Calculated properties

We ran r2SCAN meta-GGA on ZnKCO₃F in P-6m2, no. 187 and found that its cell volume per atom is 12.5 A^3/atom. As measured, ZnKCO3F (P-6c2) has a volume of 13.02 Å³/atom (293 K, diffraction). We ran DFT (PBE) on NbWCaKO₆ in F-43m, no. 216 and found that its cell volume per atom is 12.7 A^3/atom.